First-principles data

Crystal & Space group & System & Functional & Result & measured \\
\hline
ZnIn$_4$ON$_4$ & R3m & - & r2SCAN+rVV10 & volume 15 Å³ per atom & - \\
NiGeS & P2$_1$3 & temperature: 300 & Boltzmann equation in r2SCAN+rVV10 & mean lattice thermal conductivity at 300 K by the Boltzmann equation in r2SCAN 18.76 W/(m K); lattice thermal conductivity in its worst direction at 300 K by the Boltzmann equation in r2SCAN 18.76 W/(m K); ratio of the best direction's lattice thermal conductivity to the worst's at 300 K by the Boltzmann equation in r2SCAN 1.00; mean width of the phonons, as a share of their frequency, at 300 K by the Boltzmann equation in r2SCAN 0.40 %; share of the lattice thermal conductivity that is tunnelling between modes at 300 K by the Boltzmann equation in r2SCAN 1.00 % & - \\
Be$_{19}$CrO$_{20}$ & P4$_2$/mmc & - & r2SCAN+U & largest atomic moment 2.74 μB; magnetisation 0.00 T; lead of parallel spins over the best other order -528 meV per magnetic atom & - \\
Al$_2$WSi$_2$O$_3$N$_4$ & P3m1 & - & r²SCAN & volume 10 Å³ per atom & - \\
cubic perovskite BaMoO3 & Pm-3m & - & r²SCAN & formation energy -2.6 eV per atom & formation enthalpy = -1228 kJ/mol, or -2.546 eV/atom (cubic perovskite, powder, 298.15 K, oxygen bomb calorimetry) \\
Nb$_{19}$Ge$_5$ & P2/m & (114) surface plane & r²SCAN & surface energy 2.2 J/m² & - \\
Na$_5$Mn$_2$GaF$_{12}$ & P-1 & - & r2SCAN+U & formation energy -3.0 eV per atom & - \\
K$_2$Li$_4$Lu$_4$O$_9$ & C2/m & (11-1) surface plane & r²SCAN & surface energy 1.1 J/m² & - \\
Ba$_3$MgAu$_3$ & C2/m & - & r2SCAN, with independent particles & film's extinction coefficient k at 193 nm 1.38; film's refractive index n at 193 nm 0.89 & - \\
CrB$_2$ & P6$_3$/mmc & spin-orbit: if heavy & r²SCAN & phonon-limited resistivity at 300 K along the best direction in r2SCAN, with any correction for spin-orbit coupling 10.97 μΩ cm; ratio of the highest to the lowest resistivity by direction in r2SCAN, with any correction for spin-orbit coupling 3.19; phonon-limited resistivity at 77 K by Ziman's formula 0.95 μΩ cm; rise of the phonon-limited resistivity with temperature at 300 K in r2SCAN, with any correction for spin-orbit coupling 0.496 % per K; Drude lifetime of the electrons at 300 K in r2SCAN, with any correction for spin-orbit coupling 49.7 fs; plasma energy in r2SCAN, with any correction for spin-orbit coupling 2.21 eV & - \\
Bi$_3$S$_4$Cl & C2/m & (20-1) surface plane & r²SCAN & surface energy 0.2 J/m² & - \\
Ti5Fe7Sb4 & P-43m & - & r²SCAN & shear modulus 74 GPa; Young's modulus 188 GPa & - \\